At the WC level, LuCuOS (space group P4/nmm) (at 5 GPa) shows a volume of 13.7 Å^3/atom.
According to r²SCAN, Cs3Au2Br (space group Immm) (at 1 GPa) has a volume of 44.8 Å^3/atom.
According to r²SCAN, Cd3HgSe4 (space group I-42m) has a volume of 29.0 Å^3/atom.
At the GGA-PBEsol level, Co9Al2Ga (space group Immm) shows a volume of 11.0 Å^3/atom.
At the BEEF-vdW level, YCuAu2 (space group I4/mmm) shows a volume of 20.0 Å^3/atom.
According to HISS, Rh2ZnAl (space group Fm-3m) (+2% [001] uniaxial strain) has a volume of 13.1 Å^3/atom.
According to rMS-RPBEl, HfSiO4 (space group I-4m2) has a volume of 23.2 Å^3/atom. In the lab, HfSiO4 (I41/amd) shows a volume of 10.73 Å³/atom (diffraction).
At the PET-OMAD-S (machine-learned potential) level, WAlO4 (space group P21/c) shows a volume of 10.1 Å^3/atom. Experimentally, WAlO4 (C2/m) has a volume of 9.78 Å³/atom (diffraction).
At the LDA level, Li3PTeSe3 (space group Cm) shows a volume of 22.9 Å^3/atom.
At the HSE level, In4N3P (space group Cm) shows a volume of 17.7 Å^3/atom.
According to LDA, CdSb2 (space group I4122) (+1.5% biaxial strain in the (110) plane) has a volume of 30.6 Å^3/atom.
At the PET-OMat-S (machine-learned potential) level, TaWRu4 (space group Cmmm) shows a volume of 15.4 Å^3/atom.